DFT results

When Ca3Ni2Ge3(010) surface in Cmcm, orthorhombic (spin-unpolarized) is calculated with DFT-PBEsol, the E_vac − EF is 2.52 eV.

We ran r²SCAN+rVV10 on Ba2SrIr in Immm, orthorhombic and found that its G is 9 GPa and its modulus of elasticity in tension is 23 GPa.

When Sc2MoO6(11-21) surface in P321, trigonal is calculated with r²SCAN+rVV10, the E_surf is 1.15 J m⁻².

We ran DFT (r2SCAN) on Y2FeGe4 in P2_1, monoclinic and found that its V/N is 19.4 Å³/atom.

When Gd2VO4(AsO4) in I-4m2, tetragonal is calculated with DFT (r2SCAN), the K0 is 134 GPa.

When BiZnVO5 in P2_1/c, monoclinic is calculated with hybrid DFT (HSE06), the computed E_gap is 4.32 eV.

We ran an optimally tuned hybrid with spin-orbit coupling on orthorhombic zinc tin nitride in Pna2_1, orthorhombic and found that its computed E_gap is 1.34 eV.

When TaZn3 in Pm-3m, cubic is calculated with DFT (r2SCAN), the K0 is 146 GPa.

When MgZr2O5 in Cmcm, orthorhombic is calculated with DFT (r2SCAN), the K0 is 154 GPa.

We ran r²SCAN+rVV10 on BaZnOTe in Cmcm, orthorhombic and found that its magnetic moment is 0.00 μ_B/atom.

We ran DFT (r2SCAN) on nickel orthosilicate spinel(210) surface (remark: may be polar) and found that its E_surf is 1.78 J m⁻².

When Mn3Al10(10-10) surface in P6_3/mmc, hexagonal (slab: large) is calculated with DFT (r2SCAN), the meta-GGA (r2SCAN) adsorption energy for *F is -1.795 eV.

We ran the study of a defect (r²SCAN, against HSE06's band edges, with one trapped carrier's self-interaction removed) on the Sc_Zr defect in monoclinic zirconia in P2_1/c, monoclinic and found that its E_f(defect) at EF = (EV + EC)/2 for the most favorable chemical potentials is -0.03 eV.

When Th2NiRu(11-2) surface in P2_1/m, monoclinic (spin-unpolarized) is calculated with DFT (r2SCAN), the E_vac − EF is 3.34 eV.

When Sr3Nb2O7(001) surface in Cmcm, orthorhombic is calculated with DFT (r2SCAN) (remark: perhaps lowered by a distortion), the E_surf is 1.13 J m⁻².

We ran hybrid DFT (HSE06) on Sr6HfO8 in Fm-3m, cubic and found that its computed smallest direct gap is 5.12 eV and its computed band gap with SOC is 5.08 eV.

When Tb2PbTe in I4_1/amd, tetragonal is calculated with DFT (r2SCAN), the calculated density is 8.90 g cm⁻³, the energy above the lowest-energy combination of other phases is -28 meV atom⁻¹ and the Fermi-level density of states is 0.15 per eV per atom.

When α-MgCl2 in R-3m is calculated with r²SCAN+rVV10, the V/N is 22.1 Å³/atom. In the lab, it shows a volume of 21.88 Å³/atom (diffraction).

We ran DFT (r2SCAN) on Y3Mg2Cu3 in P63/mcm and found that its magnetic moment is 0.00 μ_B/atom.

When interstitial O in BaSr2O3 in P-3m1 is calculated with r²SCAN, against HSE06's band edges, the acceptor ionization energy is 2.61 eV and the deepest defect level measured from the nearest band edge is 1.55 eV.

We ran the study of a defect (r²SCAN, against HSE06's band edges) on the Fe_Si defect in 8H-silicon carbide and found that its E_f(defect) at EF = (EV + EC)/2 for the most favorable chemical potentials is 3.25 eV.

We ran DFT (r2SCAN) on Na3Ba9Pd2 in P-3m1, trigonal and found that its magnetic moment is 0.00 μ_B/atom.

We ran DFT (r2SCAN) on Pt2Ge5 in C2/c and found that its G is 55 GPa and its modulus of elasticity in tension is 144 GPa.

We ran DFT (r2SCAN) on thulium manganite in P6_3cm, hexagonal and found that its K0 is 179 GPa.

When TiRh2Cu(101) surface in P4/mmm, tetragonal is calculated with DFT (r2SCAN), the E_surf is 2.31 J m⁻².

We ran DFT (r2SCAN) on Fe7Ga in I4/mmm and found that its calculated density is 8.05 g cm⁻³, its energy above the lowest-energy combination of other phases is 3 meV atom⁻¹, its cohesive energy of the solid is 4.50 eV per atom and its Fermi-level density of states is 0.53 per eV per atom.

We ran DFT (r2SCAN) on WNiP8(0001) surface in P-31c, trigonal and found that its r2SCAN molecular adsorption energy of H2S is -0.97 eV.

When GdBiS3 in R3c, rhombohedral is calculated with r²SCAN+rVV10 (remark: the magnetic order is undecided), the magnetic moment is 0.00 μ_B/atom.

When Ca3TeO6 in P21/c is calculated with DFT (r2SCAN), the G is 69 GPa and the modulus of elasticity in tension is 175 GPa.

We ran DFT (r2SCAN) on Mn3Al2B2 in Cmmm, orthorhombic (spin-unpolarized) and found that its K0 is 226 GPa.

When Ca2BN2F in Pnma, orthorhombic is calculated with DFT (r2SCAN), the G is 31 GPa and the modulus of elasticity in tension is 84 GPa.

When RuBe2 in P63/mmc is calculated with DFT (r2SCAN), the V/N is 9.5 Å³/atom.